How well do first-principles methods describe CsErS2 (R-3m)?

Lattice constant c
- calculated, DFT-PBEsol: 23.55 Å
- expt.: 24.017 Å

Lattice constant a
- calculated, DFT-PBEsol: 4.039 Å
- expt.: 4.039 Å